First-principles data

| Crystal | Symmetry | System | Method | Remark | Result | measured |
|---|---|---|---|---|---|---|
| ordered W0.2Mo0.8As0.8P0.2 | Cm | +0.8% biaxial strain parallel to (001) | SCAN | - | density of states within about 0.2 eV of the Fermi level 0.387 states/eV per atom | - |
| CdSiSe2 | P-6m2 | - | LDA+SOC | doubtful | density of states within about 0.2 eV of the Fermi level 0.085 states/eV per atom | - |
| TaNb2C3 | P-3m1 | +3.6% uniaxial strain along [0001] | DFT-LDA | - | density of states within about 0.2 eV of the Fermi level 0.351 states/eV per atom | - |
| Ni4Al2BiSb | Pm | -1% [001] uniaxial strain | DFT-LDA | - | density of states within about 0.2 eV of the Fermi level 0.387 states/eV per atom; energy relative to the unstrained cell 0.491 meV/atom; uniaxial stress, positive in tension -1.003 GPa | - |
| TiVCSn | P3m1 | under 12 GPa | GGA-PBE | - | density of states within about 0.2 eV of the Fermi level 0.830 states/eV per atom; spin polarisation near the Fermi level 12.95 %; largest spin moment on one atom 0.417 μB | - |
| TaPd3 | Pm-3m | - | WC | - | density of states within about 0.2 eV of the Fermi level 1.617 states/eV per atom; mean Fermi velocity 2.090 10⁵ m/s | - |
| B2 AuY | - | - | SCAN | - | density of states within about 0.2 eV of the Fermi level 0.503 states/eV per atom; mean Fermi velocity 7.309 10⁵ m/s | - |
| HfTiC | R3m | +1% biaxial strain parallel to (0001) | GGA-PBE | - | density of states within about 0.2 eV of the Fermi level 0.618 states/eV per atom; mean Fermi velocity 3.158 10⁵ m/s; energy relative to the unstrained cell 3.017 meV/atom; mean in-plane stress, positive in tension 3.311 GPa | - |
| SrNbSbS6 | P312 | - | GGA-PBEsol | doubtful | density of states within about 0.2 eV of the Fermi level 0.100 states/eV per atom | - |
| MgY2NiCd | Cmmm | lattice parameters set to MgY2NiCu values | LAK | - | density of states within about 0.2 eV of the Fermi level 0.843 states/eV per atom | - |
| Fe2Co3Ag3 | P4mm | lattice parameters set to Fe2Co3Cu3 values | GGA-PBEsol | - | density of states within about 0.2 eV of the Fermi level 0.691 states/eV per atom; spin polarisation near the Fermi level -48.85 %; largest spin moment on one atom 2.637 μB | - |
| SrYCo4C4 | F222 | - | GGA-PBEsol | - | density of states within about 0.2 eV of the Fermi level 0.678 states/eV per atom | - |
| SrMnSn2 | I4/mmm | - | DFT-LDA | not the ground state | density of states within about 0.2 eV of the Fermi level 0.767 states/eV per atom; spin polarisation near the Fermi level -12.44 %; largest spin moment on one atom 2.643 μB | - |
| HfTa2Nb2C5 | Cm | +0.8% biaxial strain parallel to (001) | GGA-PBEsol | - | density of states within about 0.2 eV of the Fermi level 0.317 states/eV per atom; energy relative to the unstrained cell 3.190 meV/atom; mean in-plane stress, positive in tension 5.477 GPa | - |
| EuMg2Bi2 | P-3m1 | +2.4% biaxial strain parallel to (0001) | DFT-LDA | - | density of states within about 0.2 eV of the Fermi level 0.828 states/eV per atom; spin polarisation near the Fermi level 96.34 %; largest spin moment on one atom 6.822 μB | - |
| CeHf3Si4 | Pm | - | r²SCAN | doubtful | density of states within about 0.2 eV of the Fermi level 0.569 states/eV per atom | - |
| AuCr2GaO4 | C2/m | +1% biaxial strain parallel to (001) | GGA-PBEsol | not the ground state | density of states within about 0.2 eV of the Fermi level 0.312 states/eV per atom; spin polarisation near the Fermi level 13.07 %; largest spin moment on one atom 2.247 μB; energy relative to the unstrained cell 2.103 meV/atom; mean in-plane stress, positive in tension 2.537 GPa | - |
| Ti3VO6 | R3 | - | GGA-PBE | doubtful | density of states within about 0.2 eV of the Fermi level 0.278 states/eV per atom; spin polarisation near the Fermi level -68.36 % | - |
| Mn2Co2N | Cmmm | [010], [100] shear strain component = +1.5% | GGA-PBE | doubtful: the cell may not be fully relaxed | density of states within about 0.2 eV of the Fermi level 0.695 states/eV per atom; spin polarisation near the Fermi level 33.91 % | - |
| BiNbSe4 | P-6m2 | - | GGA-PBEsol | - | density of states within about 0.2 eV of the Fermi level 0.840 states/eV per atom | - |
| karelianite (vanadium trioxide) | - | +2% [1-100] uniaxial strain | GGA-PBE | - | density of states within about 0.2 eV of the Fermi level 0.957 states/eV per atom; largest spin moment on one atom 1.101 μB; energy relative to the unstrained cell 2.303 meV/atom; uniaxial stress, positive in tension 3.812 GPa | unstrained V2O3 (R-3c): ordered moment 1.2 μB (for V) |
| CuO (copper(II) oxide) | P4_2/mmc | - | AM05+U | - | density of states within about 0.2 eV of the Fermi level 0.489 states/eV per atom; mean Fermi velocity 3.494 10⁵ m/s | - |
| FeTaP2I2 | P-6m2 | +1.6% biaxial (0001) strain at constant perpendicular cell length | vdW-DF-cx | - | density of states within about 0.2 eV of the Fermi level 0.675 states/eV per atom; spin polarisation near the Fermi level -38.29 %; largest spin moment on one atom 1.404 μB | - |
| W | Im-3m | - | r²SCAN | - | density of states within about 0.2 eV of the Fermi level 0.388 states/eV per atom; mean Fermi velocity 8.538 10⁵ m/s; shear modulus (Hill average) 159.3 GPa; Young's modulus (Hill average) 409.9 GPa; elastic constant C11 547.9 GPa; elastic constant C12 206.1 GPa | shear modulus 160 GPa (298 K, annealed), Young's modulus 411 GPa (fiber), C11 522.4 GPa (single crystal, 300 K), C12 205 GPa (bcc) |